Simulation summary

* ordered LiNi2As0.5P1.5 [Amm2, No. 38]: GGA-PBEsol average volume per atom 13.2 A^3/atom
* AuCa2O2Br [R-3m, No. 166], -4.5% biaxial strain in the (0001) plane: LDA average volume per atom 17.6 A^3/atom
* clinosafflorite (CoAs2): PET-OMat-S (machine-learned potential) average volume per atom 15.7 A^3/atom; vs observed: volume 15.42 Å³/atom (diffraction)
* ordered SrRu2Si1.5Ge0.5 [Amm2, No. 38], at 10 GPa: MACE-MPA-0 (machine-learned potential) average volume per atom 17.2 A^3/atom